First-principles data

trigonal BaSi2 (P-3m1), -1.5% biaxial strain in the (11-20) plane | r2SCAN+SOC | atomic volume: 25.0 Å³/atom; vs lab value: unstrained BaSi2 (P-3m1): volume = 25.20 Å³/atom (diffraction)
Mg2PbS3 (P-3m1), under biaxial strain of +1% in the (0001) plane | r2SCAN | perpendicular strain ε⊥ along the (0001) normal: -0.668 %
AuAl (Pm-3m) | EAM (force field) | atomic volume: 17.6 Å³/atom
PdSb2 (Pnnm) | PBEsol | lowest Γ-point phonon frequency excluding acoustic modes (imaginary reported as negative): 69.44 1/cm | λe-ph: 0.342 | electron mean free path (EMFP) at 300 K: 9.937 nm
HfNb2Au (P4/mmm) | HSE06 | atomic volume: 18.7 Å³/atom
TeSe7O18 (R3) | rVV10 | atomic volume: 13.5 Å³/atom
TiCrSi3C5 (P3m1) | LDA | ΔEf: 0.06 eV/atom
ordered CdBeSe0.5Te1.5 (P3m1) | r2SCAN+rVV10 | ΔEf: -0.42 eV/atom
ordered Cs0.2K0.8Cl (Immm) | PET-OMat-S (machine-learned potential) | GH: 8.09 GPa | Hill-averaged Young's modulus: 20.58 GPa | Poisson's ratio νH in the Hill approximation: 0.271 | speed of sound (longitudinal, polycrystalline): 3.417 km/s | polycrystalline shear wave velocity: 1.914 km/s | Debye temperature from elastic constants: 193.8 K
La3YO (Pm-3m), on the lattice of La3InO | r2SCAN | room-temperature resistivity: 36.0 μΩ·cm
Nb2VB4 (Immm) | r2SCAN | density of states within about 0.2 eV of the Fermi energy: 0.355 states/eV per atom
Mg5ZnTe3Se3 (R3) | LDA | atomic volume: 28.5 Å³/atom
TaNi2Al (P4/mmm) | PBEsol (remark: doubtful) | mean magnitude of the group velocity on the Fermi surface: 4.345 10⁵ m/s
WCuPtNi (I-4m2) | PET-OMat-S (machine-learned potential) | ΔEf: -0.02 eV/atom
BaBiSe3 (C2/m) | HSE06 | calculated band-gap energy: 1.44 eV; vs lab value: BaBiSe3 (orthorhombic BaBiSe3 type, P212121): band gap = 0.9 eV (powder, 300 K, diffuse reflectance)
ScCoIr2B2 (Cccm) | r2SCAN | calculated density: 11.75 g/cm3 | mean NN distance: 2.272 Å | a: 5.183 Å | unit cell dimension b: 9.248 Å | length of lattice vector c: 6.016 Å | average nearest-neighbor distance around Ir (CN = 4): 2.151 Å